Computed values

crystal & space group & expt. & functional & E_f [eV per atom] \\
\hline
CoPt & P4/nmm & CoPt (P4/mmm): formation enthalpy = -25 kJ/mol (thermochemical compilation) & PBEsol & -0.04 \\